Computed values

1. Mg₂Li [No. 194], uniaxial strain ε = +1% along [0001]: PET-OMat-S (machine-learned potential) mean atomic volume 21.7 Å3/atom
2. Ti [Im-3m]: GGA-PBE mean atomic volume 17.3 Å3/atom [experimental value: volume 17.68 Å³/atom (298 K, diffraction)]
3. Sn2CSi [P3m1]: GGA-PBE mean atomic volume 21.9 Å3/atom
4. Ca2Co12As7 [P-3]: GGA-PBE mean atomic volume 13.5 Å3/atom
5. SnMgSeTe [No. 123], uniaxial strain ε = +0.75% along [110]: PET-OMat-S (machine-learned potential) mean atomic volume 27.6 Å3/atom
6. ZrNb2N3 [I4/mmm]: GGA-PBEsol mean atomic volume 10.9 Å3/atom
7. KLaO2 [R-3m], +1.2% biaxial strain in the (10-10) plane: PET-OMat-S+D3(BJ) (machine-learned potential) mean atomic volume 18.7 Å3/atom [experimental value: unstrained KLaO2 (R-3m): volume 18.49 Å³/atom (diffraction)]
8. Al₂YLaO₆ [No. 123]: GGA-PBEsol mean atomic volume 10.4 Å3/atom
9. Si₂P₂O [No. 36], ε_biax = -2% in the (001) plane: GGA-PBE mean atomic volume 18.3 Å3/atom
10. AlMn₃C [No. 221]: GGA-PBEsol mean atomic volume 10.6 Å3/atom
11. NbY [No. 8], uniaxial strain ε = -1% along [100]: MACE-MPA-0 (machine-learned potential) (remark: doubtful: it relaxed to a cell whose proportions differ from the given one's by over 8%) mean atomic volume 24.7 Å3/atom
12. AlIn₃O₆ [No. 146], ε_biax = -1.2% in the (101̄0) plane: MACE-MPA-0 (machine-learned potential) mean atomic volume 11.7 Å3/atom